First-principles data

Q: What does PET-OMat-S (machine-learned potential) give for MgHgSi2P4 in I-4?
A: The mean atomic volume is 21.4 Å³ per atom.

Task: estimate the PET-OMat-S (machine-learned potential) result for Ta2P3 in C2/m.
Answer: mean atomic volume 17.7 Å³ per atom

Task: estimate the HSE result for Bi5SeS4 in Immm.
Answer: mean atomic volume 25.3 Å³ per atom

Task: estimate the r²SCAN result for scheelite SrWO4 in I41/a (-3% uniaxial strain along [110]).
Answer: mean atomic volume 14.6 Å³ per atom

Q: What does GGA-PBEsol give for tetragonal Pb3Cd2S5 in #139 ((100) plane strained biaxially by +0.75%)?
A: The mean atomic volume is 23.7 Å³ per atom.

Task: estimate the rev-vdW-DF2 result for monoclinic C20H8N2S4 in #4 (under 3 GPa).
Answer: mean atomic volume 10.4 Å³ per atom
Experimentally, C20H8N2S4 (P21) at ambient pressure has a volume of 12.16 Å³/atom (298 K, diffraction).

Task: estimate the GGA-PBEsol result for Ga3PAsSb in P3m1.
Answer: mean atomic volume 23.7 Å³ per atom

Task: estimate the GGA-PBEsol result for tetragonal Ta3Ni4 in #139 (-1% uniaxial strain parallel to [100]).
Answer: mean atomic volume 13.5 Å³ per atom

Task: estimate the rigid-ion Morse (force field) result for Li2Si3O7 in Pbcm (-1.6% uniaxial strain along [100]).
Answer: mean atomic volume 12.1 Å³ per atom
Experiment gives unstrained Li2Si3O7 (Pbcm) a volume of 11.95 Å³/atom (298 K, diffraction).

Task: estimate the r²SCAN+D3(BJ) result for orthorhombic BS (boron monosulfide) in #42.
Answer: mean atomic volume 13.7 Å³ per atom

Task: estimate the r²SCAN result for orthorhombic Mg2IrRhZn4 in #38.
Answer: mean atomic volume 16.2 Å³ per atom

Task: estimate the rVV10 result for rhombohedral CaCdC2O6 in #148.
Answer: mean atomic volume 12.1 Å³ per atom